Within r²SCAN, monoclinic ZrY5N6 (C2/m) is found to have a mean atomic volume of 14.1 Å³/atom. Within r²SCAN, NaLiPt4Al8 (R-3m) is found to have an enthalpy of formation of -0.84 eV atom⁻¹. triclinic Al5MnEr6O18 (P-1) was studied in r²SCAN (remark: 4f moments left out; the magnetic order is undecided), where its maximum local magnetic moment equals 3.23 Bohr magnetons, its μ0M equals 0.15 T and its energy advantage of parallel spin alignment over the best alternative arrangement equals 0.0 meV per magnetic atom. SrLa8Zr7N16 (P1) was studied in r²SCAN, where its enthalpy of formation equals -1.68 eV atom⁻¹. monoclinic AlScB2O6 (C2/c) was studied in r²SCAN, where its net spin moment equals 0.00 μ_B/atom. FeNi3Ge4 (Pm) was studied in r²SCAN, where its density equals 8.12 g/cc, its energy above the convex hull of competing phases equals 37 meV atom⁻¹, its E_coh equals 4.44 eV atom⁻¹ and its N(EF) equals 0.36 per eV per atom. Measurements on V2Mg2O7 (P-1) find a volume of 12.13 Å³/atom (diffraction). Within r²SCAN, triclinic V2Mg2O7 is found to have a mean atomic volume of 12.1 Å³/atom. Ca2Mg2RuO2 (I4/mmm) was studied in r2SCAN+rVV10, where its density equals 4.16 g/cc, its energy above the convex hull of competing phases equals 126 meV atom⁻¹, its E_coh equals 4.71 eV atom⁻¹ and its N(EF) equals 0.35 per eV per atom. The (11-20) surface of NaSr3SbO6 (R-3c) was studied in r²SCAN, where its surface energy per unit area equals 1.02 J/m2. Experiment gives TiB (Pnma) a volume of 10.67 Å³/atom (diffraction). Within r²SCAN, orthorhombic TiB (Pnma) is found to have a mean atomic volume of 10.6 Å³/atom. Within r²SCAN, the (110) surface of cubic Ga4W (Im-3m) is found to have a surface energy per unit area of 1.48 J/m2. rhombohedral RhY2Se (R-3m) was studied in r²SCAN, where its B0 equals 79 GPa. Within r2SCAN+rVV10, tetragonal In3Te2Se (I4/mmm) is found to have a net spin moment of 0.00 μ_B/atom. Rb2CaSnO4 (Pbcm) was studied in G₀W₀@r2SCAN, where its calculated difference between the direct and fundamental G0W0 band gaps without excitonic effects equals 0.03 eV. Within G₀W₀@r2SCAN (with r2SCAN's spin-orbit coupling added), rhombohedral Ge2TeI2 (R-3m) is found to have a calculated Eg^dir (G0W0+SOC) of 1.45 eV and a calculated Eg,dir − Eg (G0W0+SOC) of 0.00 eV. triclinic Hf7CeO16 (P-1) was studied in r²SCAN, where its elongation of the equilibrium crystal shape equals 1.06, its flatness of the crystal's equilibrium form equals 1.08, its Wulff area ratio A_{hkl}/A_total for the dominant form equals 26 %, its weighted surface energy of the Wulff shape equals 1.26 J/m2, its formation energy of a 5 nm nanoparticle equals -3.632 eV atom⁻¹ and its sphericity of the Wulff shape equals 0.89. Within an optimally tuned hybrid with spin-orbit coupling, tetragonal Ca2As2O7 (P41212) is found to have a calculated electronic band gap of 7.01 eV. tetragonal ScKTe2 (I41/amd) was studied in r²SCAN, where its density equals 4.35 g/cc and its E_coh equals 3.64 eV atom⁻¹. rhombohedral BiPbLa2 (R-3m) was studied in r2SCAN+rVV10, where its mean atomic volume equals 36.1 Å³/atom. Within r²SCAN, tetragonal Al3Mn2Si (P4mm) is found to have a mean E_vac for a set of vacancies of 1.36 eV. Within r²SCAN, the (001) surface of MgGaAl (Pnma) is found to have a work function φ of 3.91 eV. Within r²SCAN, α-Ca is found to have an enthalpy of formation of 0.00 eV atom⁻¹. Be4ZrN4 (P4/nbm) was studied in r²SCAN, where its enthalpy of formation equals -1.20 eV atom⁻¹. The (0001) surface of Hf2Zr2Hg2C3 (R-3m) was studied in BEEF-vdW, on RPBE's structures, where its adsorption energy ΔE_O calculated with the BEEF-vdW functional equals 1.48 eV. rhombohedral Ga3Zn3V (R-3m) was studied in r²SCAN, where its modulus of elasticity in shear equals 64 GPa and its modulus of elasticity in tension equals 159 GPa. Within HSEsol, monoclinic Nb2Cu2TlRb3O2Te6 (P21) is found to have a calculated electronic band gap of 1.89 eV. Within r2SCAN+U, orthorhombic Al2FeLi3O6 (Pna21) is found to have a mean atomic volume of 10.4 Å³/atom. Within r²SCAN, orthorhombic SnAu2BaSe4 (I222) (elements: metals) is found to have a minimum site-exchange energy of two unlike atoms of 1.33 eV. The (100) surface of HgGa2O4 (Fd-3m) was studied in r²SCAN, where its ionization potential equals 6.06 eV. orthorhombic PdRaSi (Pnma) was studied in r²SCAN, where its B0 equals 43 GPa. Va_Cd× in wurtz-stannite SnCdLi2S4 (Cd-rich regime) was studied in r²SCAN, where its formation enthalpy equals 3.85 eV. The (0001) surface of trigonal BePt2 (P-3m1) was studied in r2SCAN+rVV10, where its surface energy per unit area equals 1.07 J/m2.